First-principles data

1. 4H-ZnSe, (10-10)-oriented surface, 10.4 Å slab: r2SCAN meta-GGA electron affinity 3.9 eV [expt.: ZnSe (F-43m): electron affinity 4.09 eV (approximate value)]
2. ScInAl6N8 (Cm): r2SCAN meta-GGA hole effective mass (harmonic mean over directions) 2.179 m₀, ΔH_mix relative to InAl3N4 (P3m1) and ScAl3N4 (P3m1) -7.339 meV/atom
3. AgInTe2 (#113), (100)-oriented surface, 14.7 Å slab: r2SCAN meta-GGA calculated band-gap energy 1.1 eV [expt.: bulk AgInTe2 (I-42d): band gap 1.03 eV]
4. Td-IrTaTe4, 2D slab, thickness of 2 layers: PBE+D3(BJ) cleavage energy 0.6 J/m2
5. rocksalt BaS (#225), neutral missing barium atom, supercell size: 32 atoms: MS2 net magnetic moment of the simulation cell (spin only) 2 Bohr magnetons, largest on-site spin moment 0.176 Bohr magnetons
6. molybdenite (MoS2) (#194), neutral missing sulfur atom, supercell size: 24 atoms: HSE06@PBE calculated largest energy gap near the Fermi level 0.763 eV, calculated ε(lowest unoccupied) − ε(highest occupied) 0.763 eV
7. matlockite-type BaFCl, (100)-oriented surface, 6.6 Å slab: PET-MAD-S 1.6 (machine-learned potential) γ_surf 0.5 J/m2
8. BiSbSTe2 (#160): DFT-LDA (remark: doubtful: it includes the strain energy of another functional's geometry) formation energy per atom -0.2 eV atom⁻¹
9. GaAlN2 (P3m1), Si substituting for Al (site 3 of 3), 16.7% Si: r2SCAN+D3(BJ) (remark: doubtful) net magnetic moment of the simulation cell (spin only) 0.419 Bohr magnetons, largest on-site spin moment 0.127 Bohr magnetons
10. KO3Br (#160): r2SCAN meta-GGA average volume per atom 17 Å^3/atom [expt.: volume 16.95 Å³/atom (diffraction)]
11. ZnHgSeTe (#160): DFT (PBEsol) bulk modulus B 51 GPa
12. TiSiN2O (Cc), (010) surface, 8.7 Å film: MACE-MPA-0+D3(BJ) (machine-learned potential) γ_surf 1.5 J/m2
13. AlGa3As3Sb (Pmm2): r2SCAN meta-GGA ΔH_mix relative to Al4As3Sb (Pmm2) and Ga4As3Sb (Pmm2) -7.483 meV/atom
14. CdCl2 (#115), 2D slab, 1 layer thick: r2SCAN+D3(BJ) cleavage energy 0.2 J/m2
15. TiHfO4 (#12), neutral hydrogen interstitial, supercell size: 36 atoms: DFT (PBEsol) net magnetic moment of the simulation cell (spin only) 1 Bohr magnetons, largest on-site spin moment 0.355 Bohr magnetons
16. Ga6InAs2Sb5 (#160): DFT (PBEsol) formation energy per atom -0.1 eV atom⁻¹
17. cubic Laves phase Co2Ti, substitutional scandium impurity at the titanium site, 25% Sc substitution: DFT-LDA electronic density of states near the Fermi level (within about 0.4 eV) 1.282 states/eV per atom
18. Tl3Ag (Fm-3m): MACE-MPA-0 (machine-learned potential) Voigt–Reuss–Hill shear modulus 0.59 GPa, Hill-averaged Young's modulus 1.76 GPa, max. Γ phonon freq. (computed cell) 61.81 cm-1, ν_VRH 0.490
19. Bi3Pt2P (#4): PET-OMat-S (machine-learned potential) speed of sound (shear waves, polycrystal) 1.444 km/s, Debye characteristic temperature from elastic data 168.5 K
20. B2 FeCo, (110)-oriented surface, 12.1 Å slab: DFT (PBE) electronic density of states near the Fermi level (within about 0.2 eV) 0.646 states/eV per atom, spin polarization P close to the Fermi level -48.00 %, largest on-site spin moment 2.885 Bohr magnetons
21. CoVSi (#62), (010)-oriented surface, 5.3 Å slab: DFT (PBE) E_vac − EF 4.7 eV
22. TiS (P63/mmc), (10-10) surface, 11.1 Å film: DFT (PBEsol) electronic density of states near the Fermi level (within about 0.2 eV) 0.814 states/eV per atom
23. VNbN2 (#156), (11-20)-oriented surface, 4.7 Å slab: DFT (PBE) γ_surf 1.3 J/m2
24. Zr4SrBa3O12 (#6): rigid-ion Morse (force field) (remark: doubtful) Voigt–Reuss–Hill shear modulus 103.0 GPa, Hill-averaged Young's modulus 259.6 GPa, max. Γ phonon freq. (computed cell) 943.0 cm-1, ΔH_mix relative to SrZrO3 (Pnma) and BaZrO3 (Pnma) 5.553 meV/atom, ν_VRH 0.261, longitudinal wave velocity of the polycrystalline aggregate 7.294 km/s
25. NiCr3Sb4 (#164), (10-10)-oriented surface, 6.8 Å slab: DFT (PBEsol) electronic density of states near the Fermi level (within about 0.2 eV) 0.593 states/eV per atom, spin polarization P close to the Fermi level 32.79 %, largest on-site spin moment 3.130 Bohr magnetons
26. AgAu3 (#166), neutral missing gold atom (site 1 of 4), supercell size: 32 atoms: r2SCAN meta-GGA (remark: doubtful) electronic density of states near the Fermi level (within about 0.4 eV) 0.334 states/eV per atom
27. Si3Ge (P-4m2): DFT (PBEsol) lattice parameter a 3.880 Å, length of lattice vector c 5.485 Å, density 3.155 g cm⁻³, ⟨dNN⟩ 2.368 Å, avg. distance from Si to its 4 NNs 2.370 Å
28. ZnSiCS, thin film exposing the (11-20) face, ~8 Å thick, indexed on the ordered crystal's axes, outermost S replaced by O: DFT (PBEsol) ⟨dNN⟩ 1.920 Å, vertical height h between the lowest and highest atoms 6.398 Å, nearest-neighbour distance from a substitution site to the rest of the slab 1.652 Å
29. NiGe, thin film exposing the (001) face, approx. thickness 12 Å, Al instead of the outermost Ge: DFT (PBEsol) E_vac − EF 4.0 eV
30. NbMoS2Se2 (#187), neutral missing molybdenum atom, supercell size: 24 atoms: GFN1-xTB (tight binding) electronic density of states near the Fermi level (within about 0.4 eV) 0.866 states/eV per atom
31. chalcopyrite CuAlS2 (I-42d), (110) surface, 5.7 Å film: DFT-LDA IP 5.8 eV
32. orthorhombic RuB2: WC electronic density of states near the Fermi level (within about 0.4 eV) 0.255 states/eV per atom